Simulation summary

[DFT (r2SCAN)] rhombohedral BiLuO₃ (R3c): mean atomic volume = 15.2 Å³ per atom
[PET-OMAD-S (machine-learned potential)] monoclinic Au₄AgIn (C2/m), uniaxial strain ε = +0.8% along [001]: mean atomic volume = 17.5 Å³ per atom
[PET-OMat-S (machine-learned potential)] La2Cu4ZnHg3 (C222): mean atomic volume = 20.8 Å³ per atom
[DFT-PBEsol] trigonal MgIr₂Sn₂ (P3̄m1), ε_biax = +0.75% in the (112̄0) plane: mean atomic volume = 18.8 Å³ per atom
[DFT (r2SCAN)] cubic HfTaNbCu (F4̄3m): mean atomic volume = 17.2 Å³ per atom
[DFT (r2SCAN)] monoclinic In₄As₃P (Cm): mean atomic volume = 27.8 Å³ per atom
[DFT (LDA)] cubic Y₃HfO (Pm3̄m): mean atomic volume = 20.8 Å³ per atom
[HSE12] triclinic CdGaAlSSe₃ (P1), ε_biax = -2% in the (001) plane: mean atomic volume = 24.9 Å³ per atom
[DFT (r2SCAN)] tetragonal Al₃P₂Sb (P4̄m2): mean atomic volume = 23.2 Å³ per atom
[PET-MAD-S 1.6 (machine-learned potential)] monoclinic Cu₂HgSnSSe₃ (Cm): mean atomic volume = 23.8 Å³ per atom
[DFT (r2SCAN)] stannite Cu₂ZnGeTe₄, uniaxial strain ε = +0.75% along [100]: mean atomic volume = 27.3 Å³ per atom
[DFT (r2SCAN)] Pb2HgSnSe4 (P2/m): mean atomic volume = 27.3 Å³ per atom
[hybrid DFT (HSE06)] tetragonal Ca₃MgAg₂ (P4/mmm): mean atomic volume = 28.2 Å³ per atom
[PET-OMat-S (machine-learned potential)] orthorhombic Cu₂GeSSe₂ (Cmc2₁): mean atomic volume = 21.0 Å³ per atom
[DFT-PBEsol] cotunnite strontium fluoride: mean atomic volume = 14.5 Å³ per atom; vs expt.: SrF2 (Fm-3m): volume 16.26 Å³/atom (diffraction)
[DFT-PBEsol] orthorhombic Ti₃Zn₂Cd (Cmmm): mean atomic volume = 15.9 Å³ per atom